Simulation summary

[PET-OMat-S (machine-learned potential)] orthorhombic ordered YFe2Sn0.5Si1.5 (Amm2, No. 38) (remark: without LO-TO splitting): maximum zone-center phonon frequency (no LO-TO splitting) = 396 cm^-1
[DFT-PBEsol] rhombohedral In4C3 (R-3m, No. 166): calculated band gap = 0.0 eV
[DFT-PBEsol] cubic GaSb, (110) plane strained biaxially by -1.5%: E_strain = 4.369 meV/atom, average in-plane stress (tensile positive) = -1.690 GPa
[DFT (LDA)] tetragonal La2NiPtBi2 (P-4m2, No. 115): calculated band gap = 0.2 eV
[DFT (r2SCAN)] orthorhombic BiTaO4 (Cmc21, No. 36): average high-frequency dielectric constant = 5.495, orientationally averaged refractive index in the long-wavelength limit = 2.344
[DFT (r2SCAN)] tetragonal Sc2MgSi2 (P4/mbm, No. 127): mass density = 3.037 g/cm^3, average nearest-neighbor distance ⟨d_NN⟩ = 2.600 Å, a-axis length = 6.887 Å, cell parameter along the c axis = 3.929 Å, Mg-site bond length averaged over the 4 nearest neighbours = 2.743 Å
[rVV10] trigonal MoVS2Se2 (P3m1, No. 156): volume = 20 Å^3/atom
[DFT (LDA)] tetragonal GaAl2PAs2 (I-4m2, No. 119): ΔE_f = -0.5 eV/atom
[hybrid DFT (HSE06)] monoclinic Ge3STe2 (Cm, No. 8): calculated minimum direct band gap = 1.109 eV
[r2SCAN+D3(BJ)-ATM] triclinic AlIn3N2PAs (P1, No. 1), -1% [001] uniaxial strain: E_strain = 0.733 meV/atom, uniaxial stress (+ tensile, − compressive) = -1.237 GPa
[vdW-DF3-opt2] L12 TiRh3 (remark: without LO-TO splitting): maximum zone-center phonon frequency (no LO-TO splitting) = 224 cm^-1
[PET-OMAD-S (machine-learned potential)] rhombohedral MgAl2O4 (R3m, No. 160): directionally averaged lattice thermal conductivity κ_L at 300 K = 24.15 W/m·K, κ_L perpendicular to c at 300 K = 22.52 W/m·K, c-axis phonon thermal conductivity κ_ph at T = 300 K = 27.41 W/m·K, isotropic average of the lattice thermal conductivity tensor at 300 K in the absence of isotopic disorder = 24.37 W/m·K [expt.: MgAl2O4 (Fd-3m): thermal conductivity 15 W/(m K) (ceramic)]
[DFT-PBEsol] monoclinic SrCaCuAl (Cm, No. 8): volume = 30 Å^3/atom
[DFT-PBEsol] tetragonal ordered Mg0.5Cd0.5Se0.5S0.5 (I41md, No. 109): hole effective mass (harmonic mean over directions) = 0.400 m₀, arithmetic mean of the Voigt and Reuss shear moduli = 39.85 GPa, polycrystalline Young's modulus (Hill) = 101.4 GPa, maximum zone-centre phonon frequency ω_max of the modelled cell = 265.9 cm^-1, enthalpy of mixing ΔH_mix from the I41/amd end members MgCdS2 and MgCdSe2 = 9.888 meV/atom, polycrystalline Poisson's ratio ν (Hill average) = 0.272
[DFT-PBEsol] Ba4CuAg7 (Fmm2): aggregate compressional wave velocity V_P = 3.046 km s⁻¹, transverse wave speed c_T in a polycrystalline solid = 1.599 km s⁻¹, Debye characteristic temperature from elastic data = 175.9 K
[Stillinger-Weber (force field)] rhombohedral ordered Cd0.5Hg0.25Zn0.25S (R3m, No. 160), +3% [1-100] uniaxial strain (remark: without LO-TO splitting): maximum zone-center phonon frequency (no LO-TO splitting) = 438 cm^-1
[DFT (r2SCAN)] tetragonal Co2NbSi2 (I4/mmm, No. 139), (100) plane strained biaxially by +2.4%: volume = 13 Å^3/atom
[PET-OMat-S (machine-learned potential)] hexagonal RhPd (P-6m2, No. 187): ΔE_f = 0.1 eV/atom
[r2SCAN+rVV10] YSc3As3S (Amm2): density of states within about 0.4 eV of the Fermi energy = 0.246 states/eV per atom
[DFT-PBEsol] Ag2SiS3 (Cmc21): transverse wave speed c_T in a polycrystalline solid = 1.956 km s⁻¹, Debye characteristic temperature from elastic data = 239.9 K
[DFT (r2SCAN)] CdZn3Se4 (P-4m2), +0.75% biaxial strain in the (110) plane (remark: without LO-TO splitting): maximum zone-center phonon frequency (no LO-TO splitting) = 230 cm^-1
[SevenNet-0 (machine-learned potential)] beta-MoGe2 (I4/mmm), +1.6% uniaxial strain along [001]: volume = 16 Å^3/atom [expt.: unstrained MoGe2 (Pnma): volume 15.65 Å³/atom (diffraction)]
[vdW-DF3-opt1] monoclinic Rb2TeBr3Cl3 (Cm, No. 8): hole effective mass (harmonic mean over directions) = 1.288 m₀, enthalpy of mixing ΔH_mix from the I4/m end members Rb2TeBr6 and Rb2TeCl6 = 6.008 meV/atom
[r2SCAN+SOC] orthorhombic PtCuPTe2 (Cmc21, No. 36): density of states within about 0.2 eV of the Fermi energy = 0.207 states/eV per atom
[PBEsol+DMFT] Ni2SiO4 (Fd-3m), +0.8% biaxial strain in the (110) plane: largest paramagnetic-state d-shell local moment at long times = 1.880 μ_B, max. d-shell μ_inst = 1.912 μ_B
[TM] cubic Co7In (Fm-3m, No. 225), cell parameters taken from Rh7In: net magnetic moment μ = 1.5 μB/atom
[DFT (r2SCAN)] tetragonal IrIn6 (P4/mmm, No. 123) (remark: doubtful): density of states within about 0.2 eV of the Fermi energy = 0.469 states/eV per atom
[mTASK] trigonal Na2ThSb2 (P-3m1, No. 164): average electron effective mass = 0.77 m₀
[DFT (LDA)] hexagonal Ru2Si (P-62m, No. 189), cell parameters taken from Co2Si: density of states within about 0.2 eV of the Fermi energy = 0.589 states/eV per atom
[DFT (r2SCAN)] VCrW (I4mm): wavenumber of the lowest-lying optical phonon at the Brillouin zone centre (negative if imaginary) = 213.8 cm^-1
[PET-OMAD-S (machine-learned potential)] Zr3NbN4 (I4/mmm): volume = 11 Å^3/atom
[HSE03+SOC] tetragonal AgIn (P4/nmm, No. 129): density of states within about 0.2 eV of the Fermi energy = 0.371 states/eV per atom